| compound | space group | case | theory | remark | calculated Eg (direct) [eV] | experiment |
|---|---|---|---|---|---|---|
| alpha-germanium(II) selenide | - | atomically thin sheet, 4 layers | r²SCAN | - | 1.106 | GeSe (Pnma): smallest direct gap = 1.52 eV (nanostructure, 4 layers, diffuse reflectance) |
| γ-indium(II) selenide | No. 160 | atomically thin sheet, 1 layer | PBE+D3(BJ) | - | 1.693 | bulk InSe (rhombohedral, R3m): smallest direct gap = 1.35 eV |
| IrSbTe(100) | No. 29 | 6.4 Å film | HSE06@PBE | - | 0.922 | - |
| NaInSeTe(100) | No. 12 | 12.0 Å film | PBEsol | - | 1.603 | - |
| 3C-SiC | F-43m | (110) surface, 9.2 Å film, hydrogen-capped | HSE06 | - | 2.979 | bulk SiC (3C, F-43m): smallest direct gap = 6.0 eV (298 K) |
| cubic diamond (carbon) | - | (110)-oriented surface, 18.9 Å film, hydrogen-capped | PBEsol | - | 1.986 | bulk C (diamond, Fd-3m): smallest direct gap = 7.3 eV (Γ25'v to Γ15c) |
| ZrSSe | No. 156 | atomically thin sheet, 2 layers | HSE06@PBE | - | 2.259 | - |
| Cd3SSe2(100) | No. 44 | 4.3 Å film | PBE | - | 1.958 | - |
| Al2CS | R-3m | (11-20) surface, 6.4 Å film | rev-vdW-DF2 | - | 0.622 | - |
| beta-platinous iodide(001) | - | 13.6 Å film | HSE06@PBE | - | 1.373 | - |
| beta-trisilicon tetranitride(0001) | - | 4.4 Å film | HSE06@PBE | - | 2.696 | bulk Si3N4 (Fd-3m): band gap = 5.05 eV |
| RbKH2 | R-3m | (11-20) surface, 4.1 Å film | HSE06+D3(BJ) | - | 3.288 | - |
| CdI2-type GeI2 | P-3m1 | sheet, 1 layer | HSE06@PBE | - | 3.275 | bulk GeI2 (P-3m1): band gap = 2.59 eV (optical measurement) |
| α-cristobalite GeO2 | P41212 | - | HSE06 | - | 5.119 | GeO2 (rutile, P42/mnm): band gap = 4.68 eV (10 K, optical absorption) |
| Cu3BrI2(100) | No. 44 | 4.2 Å film | PBE | - | 1.786 | - |
| rock-salt calcium monotelluride(110) | - | 6.7 Å film | PBE+D3(BJ) | - | 0.838 | - |
| ordered InTe0.5S0.5 | No. 31 | - | HSE06@PBE | - | 1.566 | - |
| wurtzite gallium monoarsenide(10-10) | No. 186 | 17.5 Å film | r²SCAN | - | 1.181 | bulk GaAs (cubic, F-43m): band gap = 1.4 eV (298 K) |
| Cd3SeS2(110) | No. 36 | 6.3 Å film | LDA | - | 1.846 | - |
| In2GaSe3 | No. 1 | - | HSE06@PBE | - | 1.210 | - |
| RbLi2H3 | No. 164 | - | HSE06 | - | 3.512 | - |
| ScSbSeTe2 | No. 160 | atomically thin sheet, 3 layers | r2SCAN+D3(BJ) | doubtful: the gap is so narrow that the bands may be crossed or inverted | 0.127 | - |
| ordered InP0.8As0.2(100) | No. 44 | 4.2 Å film | PBE | - | 1.767 | - |
| β-NaFeO2-type magnesium silicon nitride(010) | - | 16.2 Å film | HSE06@PBE | - | 4.511 | MgSiN2 (Pna21): smallest direct gap = 6.35 eV (film, optical transmittance) |
| Al2GaAs3 | No. 44 | - | HSE06@PBE | - | 2.205 | - |
| alpha-zinc(II) chloride | - | - | PBE+D3 | - | 4.158 | - |
| ordered Ga0.75Al0.25As(11-20) | No. 160 | 10.0 Å film | r²SCAN | - | 1.389 | Ga0.75Al0.25As (alloy, F-43m): band gap = 1.81 eV (film, 300 K, direct, reflectivity) |
| ordered In0.75Ga0.25Te0.5Se0.5 | No. 8 | atomically thin sheet, 2 layers | PBE0@PBE | - | 2.025 | - |
| bismuth(III) bromide (BiBr3) | No. 12 | atomically thin sheet, 1 layer | PBE+D4 | - | 3.139 | - |
| rock-salt RbH | Fm-3m | (110) surface, 8.4 Å film | LDA (VWN) | - | 2.506 | bulk RbH (Fm-3m): optical gap = 4.91 eV (at an unstated temperature, by optical transmission) |
| ordered AgCl0.6Br0.4 | No. 71 | - | LDA | - | 0.537 | - |
| ordered Sn0.5Si0.5O2 | No. 20 | - | HSE06@PBE | - | 4.934 | - |